DFT results

compound  symmetry  case  observed  theory  remark  result
FeNbSe₄  #8  (100) plane strained biaxially by +0.5%  -  PBE+D3(BJ)  -  density of states at the Fermi level 0.317 states/eV per atom; energy relative to the unstrained cell 0.504 meV/atom; mean in-plane stress, positive in tension 0.831 GPa
BTa₂  #140  -  -  SevenNet-l3i5 (machine-learned potential)  -  energy of formation -0.52 eV/atom
GeO₈Sn₇  #8  -  -  HSE06@PBE  -  calculated band gap 2.12 eV
β-N₄Si₃  -  pressure: 10 GPa  N4Si3 (P63/m) at ambient pressure: static permittivity 7.9 (ceramic, hot-pressed, at 10 GHz)  DFT (PBEsol)  -  static permittivity 8.1
AlInN₂  #156  +1.6% equibiaxial strain in (0001), other strain components zero  -  DFT (PBEsol)  -  energy relative to the unstrained cell 7.277 meV/atom; mean in-plane stress, positive in tension 5.585 GPa
Pb₆S₇Zn  #166  -  -  DFT (r2SCAN)  doubtful: it includes the strain energy of another functional's geometry  energy of formation -0.64 eV/atom
L10 CoNi  #123  -  -  DFT (PBEsol)  -  energy of formation 0.01 eV/atom
TiCo2NiSi2  Pmc21  +3% uniaxial strain along [100], other dimensions held  -  DFT (PBE)  -  density of states within about 0.4 eV of the Fermi level 0.726 states/eV per atom
half-Heusler TaFeSb  F-43m  -  -  PET-OMat-S (machine-learned potential)  -  shear modulus (Hill average) 80.55 GPa; Young's modulus (Hill average) 209.4 GPa; elastic constant C11 323.2 GPa; elastic constant C12 100.2 GPa; elastic constant C44 64.66 GPa; Poisson's ratio (Hill average) 0.300
WN2  Fd-3m  +4.5% uniaxial strain along [001], other dimensions held  -  HSE06@PBE  -  calculated smallest direct gap 1.410 eV
ScGaN2  R-3m  on the lattice of ScInN2  -  DFT (PBEsol)  -  elastic constant C11 260.0 GPa; elastic constant C12 63.13 GPa; elastic constant C13 5.78 GPa; elastic constant C33 309.3 GPa; elastic constant C44 41.00 GPa
BrPSc₂  #123  pressure: 8 GPa  -  RPBE  -  density of states within about 0.2 eV of the Fermi level 1.152 states/eV per atom; mean Fermi velocity 2.714 10⁵ m/s
Cd₃Na₂Te₄  #215  pressure: 1 GPa  -  PET-OMat-S (machine-learned potential)  -  volume 34.3 Å³/atom
GeN₈Si₅  #82  (100) plane strained biaxially by +1.5%  -  GFN1-xTB (tight binding)  -  mean electron mass 0.88 m_e
ClNPbSn  #160  -  -  PET-MAD-S 1.6 (machine-learned potential)  -  energy of formation -0.12 eV/atom
InTe  -  two-dimensional (2D) nanosheet  -  PBE+D2  -  calculated smallest direct gap 1.810 eV
Cl₆Cs₂WZr  #164  -  -  DFT (PBE)  -  hole mass (harmonic mean over directions) 1.057 m_e
MoS₂  -  two-dimensional (2D) nanosheet, +3% equibiaxial in-plane strain  -  PET-MAD-S 1.6 (machine-learned potential)  -  energy relative to the unstrained cell 26.34 meV/atom; mean in-plane stress, positive in tension 4.387 N/m
BiGeS₇Sb₃  #156  pressure: 1 GPa  -  PBE0@PBE  doubtful: the step to a band edge, which was taken from another method's bands, may not hold here  calculated smallest direct gap 1.238 eV
NbZn2  Fd-3m  -  -  optB88-vdW  doubtful  density of states within about 0.2 eV of the Fermi level 0.367 states/eV per atom
Cr3MoAs4  P2/m  -  -  MACE-MPA-0 (machine-learned potential)  doubtful: it relaxed to a cell whose proportions differ from the given one's by over 8%  shear modulus (Hill average) 57.89 GPa; Young's modulus (Hill average) 144.6 GPa
Pt  #225  -  volume 15.08 Å³/atom (diffraction)  GFN1-xTB (tight binding)  -  volume 17.3 Å³/atom
Ag₃InSe₂  #47  lattice fixed to that of InNa₃Se₂  -  DFT (LDA)  -  mean distance to the nearest neighbour 2.700 Å; mean distance from the Ag site to its first shell of neighbours 2.830 Å
HfMo₂TiW₂  #44  -  -  DFT (PBEsol)  -  density of states within about 0.2 eV of the Fermi level 0.492 states/eV per atom